Simulation summary

Q: What does r²SCAN give for ordered Sn0.125Si0.875 (space group R3m, no. 160)?
A: The lattice parameter a is 3.943 Å, the lattice constant c is 38.77 Å, the D_calc is 3.009 g/cc, the avg. NN distance rNN is 2.376 Å, the minimum distance from Sn to its nearest neighbors is 2.498 Å and the first-shell Sn bond distance (max.) is 2.594 Å.

Task: estimate the r²SCAN result for stannite-type copper manganese tin sulfide (+1.5% biaxial strain in the (110) plane).
Answer: lattice parameter a 5.493 Å, lattice constant c 10.96 Å, D_calc 4.307 g/cc, avg. NN distance rNN 2.347 Å, minimum distance from Cu to its nearest neighbors 2.316 Å and first-shell Cu bond distance (max.) 2.322 Å
In the lab, unstrained Cu2MnSnS4 (tetragonal, I-42m) shows a density of 4.32 g/cm³ (X-ray density). In the lab, unstrained Cu2MnSnS4 (I-42m) shows a = 5.514, c = 10.789 Å (single crystal, 15.2 K, single-crystal neutron diffraction).

Q: What does PBEsol give for ZnBa (space group Cmcm, no. 63)?
A: The lattice parameter a is 5.170 Å, the unit cell dimension b is 11.22 Å, the lattice constant c is 4.532 Å, the D_calc is 5.123 g/cc and the avg. NN distance rNN is 2.945 Å.

Q: What does r²SCAN give for Ag2Cu (space group P4/mmm)?
A: The lattice parameter a is 2.823 Å, the lattice constant c is 11.56 Å, the D_calc is 10.06 g/cc and the avg. NN distance rNN is 2.720 Å.

Q: What does r²SCAN give for GaAl3Mo4Zr4 (space group Amm2, no. 38)?
A: The lattice parameter a is 5.402 Å, the unit cell dimension b is 5.402 Å, the lattice constant c is 14.88 Å, the D_calc is 6.876 g/cc, the avg. NN distance rNN is 2.734 Å and the minimum distance from Ga to its nearest neighbors is 2.728 Å.

Q: What does HSE06 give for rock-salt InN (space group Fm-3m) (+0.5% uniaxial strain along [111])?
A: The lattice parameter a is 4.643 Å, the D_calc is 8.548 g/cc, the avg. NN distance rNN is 2.322 Å, the minimum distance from N to its nearest neighbors is 2.322 Å, the first-shell N bond distance (max.) is 2.322 Å and the avg. transverse strain εT is -0.102 %.
Measurements on unstrained InN (P63mc) find a density of 6.81 g/cm³ (298 K).

Q: What does r²SCAN give for CaSr2O3 (space group P-3m1, no. 164) (+0.5% biaxial strain in the (0001) plane)?
A: The lattice parameter a is 3.587 Å, the lattice constant c is 8.735 Å, the D_calc is 4.492 g/cc, the avg. NN distance rNN is 2.517 Å, the minimum distance from Ca to its nearest neighbors is 2.471 Å and the first-shell Ca bond distance (max.) is 2.471 Å.

Task: estimate the r2SCAN+D3(BJ) result for Sn2S2SeTe (space group P3m1, no. 156) (-1% uniaxial strain along [1-100]).
Answer: lattice parameter a 3.777 Å, lattice constant c 12.47 Å, D_calc 5.440 g/cc, avg. NN distance rNN 2.663 Å, minimum distance from Sn to its nearest neighbors 2.597 Å and first-shell Sn bond distance (max.) 2.895 Å